{"formula": "AlGaInN3", "sg": "Imm2", "xc": "DFT (PBE)", "remark": "without LO-TO splitting", "highest optical phonon frequency at Γ [cm^-1]": 668}
{"formula": "Al6P5N", "sg": "P31m", "case": "(0001)-plane biaxial strain: +1.2%", "xc": "DFT (PBEsol)", "remark": "without LO-TO splitting", "highest optical phonon frequency at Γ [cm^-1]": 595}
{"formula": "Pb2TiZr", "sg": "Pmma", "case": "+3% strain along [100], no Poisson relaxation", "xc": "PET-OMat-S (machine-learned potential)", "strain energy [meV per atom]": 6.238, "tension-positive uniaxial stress [GPa]": 2.859}
{"formula": "L10 AuCu", "sg": "P4/mmm", "case": "+1% biaxial strain in the (001) plane", "measured": "unstrained AuCu (P4/mmm): volume 14.39 Å³/atom (diffraction)", "xc": "EAM (force field)", "mean atomic volume [Å^3/atom]": 14}
{"formula": "TaMoN2", "sg": "P3m1", "xc": "DFT (PBE)", "electronic density of states near the Fermi level (within about 0.2 eV) [states/eV per atom]": 0.642, "Fermi velocity averaged over the Fermi surface [10⁵ m/s]": 2.853}
{"formula": "Al2Cs2SO3", "sg": "R-3m", "case": "(0001)-plane biaxial strain: +0.75%", "xc": "DFT-LDA", "computed minimum direct energy gap [eV]": 3.173}
{"formula": "V2RhCoGe2", "sg": "Pmn21", "xc": "DFT (PBEsol)", "length of lattice vector a [angstrom]": 3.716, "lattice parameter b [angstrom]": 6.032, "cell length c [angstrom]": 7.098, "density ρ [g cm⁻³]": 8.537, "mean distance to the closest neighbouring atom [angstrom]": 2.404}
{"formula": "rock-salt SnTe", "sg": "Fm-3m", "measured": "shear modulus 19.7 GPa (ultrasonic pulse echo), Young's modulus 51.2 GPa (ultrasonic pulse echo), C11 109.3 GPa (cubic, 293 K), C12 2.1 GPa (cubic, 293 K), C44 11.72 GPa (298 K), Poisson's ratio 0.267 (isotropic average of measured elastic constants)", "xc": "DFT (r2SCAN)", "VRH shear modulus G [GPa]": 30.26, "E_VRH [GPa]": 73.79, "second-order elastic constant C11 [GPa]": 126.0, "second-order elastic constant C12 [GPa]": 2.67, "second-order elastic constant C44 [GPa]": 17.97, "Poisson's ratio from the Hill-averaged bulk and shear moduli": 0.219}
{"formula": "Nb2ScKO6", "sg": "P4/mmm", "case": "under 15 GPa", "xc": "DFT (PBE)", "mean atomic volume [Å^3/atom]": 12}
{"formula": "tetragonal WO3", "sg": "P4/ncc", "measured": "WO3 (P21/c): band gap 2.8 eV (n-type)", "xc": "HSE06@PBE", "computed band gap E_g [eV]": 2.6}
{"formula": "In3GaN4", "sg": "Pm", "xc": "DFT (PBE)", "frequency of the lowest Γ-point optical mode (negative values denote imaginary frequencies) [cm^-1]": 85.76}
{"formula": "HfZr6GeO16", "sg": "C2", "xc": "MACE-MPA-0 (machine-learned potential)", "VRH shear modulus G [GPa]": 36.95, "E_VRH [GPa]": 103.6, "Poisson's ratio from the Hill-averaged bulk and shear moduli": 0.402, "longitudinal sound velocity v_l (polycrystalline) [km/s]": 5.979, "aggregate shear-wave velocity V_S [km/s]": 2.423, "Debye temperature derived from elastic moduli [K]": 360.9}